Ba2VMoO6 (I4/mmm); r2SCAN+U; density: 6.59 g/cm³; energy above competing phases: 43 meV/atom
Ga-I; r²SCAN; computed band gap: 0.0 eV [lab value: band gap = 0 eV (a metal, no gap)]
Ba<sub>2</sub>La<sub>2</sub>Cu<sub>2</sub>ZnSiO<sub>10</sub> (Cc); r²SCAN; largest atomic moment: 0.53 μB; magnetisation: 0.00 T; lead of parallel spins over the best other order: -103.5 meV per magnetic atom
CsTlO<sub>2</sub> (R3m); r²SCAN; formation energy: -1.0 eV/atom
Li<sub>2</sub>MnSiO<sub>4</sub> (I-42m); r²SCAN; shear modulus: 50 GPa; Young's modulus: 129 GPa
RbNaNi2F6 (P4/mmm); r2SCAN+rVV10; density: 4.51 g/cm³; energy above competing phases: 31 meV/atom; cohesive energy: 4.31 eV/atom
Ho<sub>5</sub>Th<sub>3</sub>S<sub>6</sub> (R-3m); r²SCAN (remark: 4f moments left out); magnetic moment: 0.0 μB/atom
CuAlSe<sub>2</sub> (Pna2<sub>1</sub>); HSE; computed least direct gap: 2.40 eV [lab value: CuAlSe2 (chalcopyrite, I-42d): band gap = 2.7 eV (direct)]
ZrNb<sub>3</sub> (Pm-3n); r²SCAN; magnetic moment: 0.0 μB/atom
TaSCl<sub>3</sub> (P-1); r2SCAN+rVV10; magnetic moment: 0.0 μB/atom
RbMnWBr<sub>6</sub> (Pmma); r2SCAN+U+rVV10; largest atomic moment: 4.52 μB; magnetisation: 0.00 T
Ni3Ga4 (P4/mmm); r²SCAN; density: 8.22 g/cm³; energy above competing phases: 70 meV/atom; cohesive energy: 3.97 eV/atom; states at Fermi level: 0.42 per eV per atom
Sr<sub>2</sub>PtZnAs<sub>2</sub> (Pmmn); GGA-PBE; computed band gap: 0.0 eV
Rb<sub>2</sub>CuAuCl<sub>6</sub> (I4/mmm); r2SCAN+rVV10; volume: 26 Å³/atom
BaSi<sub>2</sub> (P6<sub>3</sub>/mmc); r²SCAN; computed band gap: 0.0 eV [lab value: BaSi2 (Pnma): band gap = 1.24 eV (diffuse reflectance)]
CsCdAs (Cmcm); r2SCAN+rVV10; formation energy: -0.5 eV/atom
Mn2TiRuO6 (R3); r2SCAN+U; density: 5.49 g/cm³; energy above competing phases: 81 meV/atom; states at Fermi level: 0.27 per eV per atom
RbNaSn2O3 (R32); HSE06 under pressure (with r2SCAN's cells and pressures); least direct HSE06 gap's slope with the logarithm of the volume: 2.81 eV
CeNi<sub>2</sub>B<sub>2</sub>C (I4/mmm); r²SCAN; bulk modulus: 180 GPa
SrMn<sub>2</sub>O<sub>4</sub> (P2<sub>1</sub>/m); r2SCAN+rVV10; magnetic moment: 0.0 μB/atom
Ba<sub>2</sub>HfF<sub>8</sub> (Pnma); HSE; computed least direct gap: 9.20 eV; density: 6.04 g/cm³; energy above competing phases: -14 meV/atom
PrI2Br (Cmcm, #63); r2SCAN+rVV10; density: 5.42 g/cm³; energy above competing phases: 5 meV/atom
HT-CoLiO2; GGA-PBE; volume: 8 Å³/atom [lab value: volume = 8.04 Å³/atom (298 K, diffraction)]
wurtz-stannite Cu<sub>2</sub>CdSiS<sub>4</sub>; GGA-PBE; magnetic moment: 0.0 μB/atom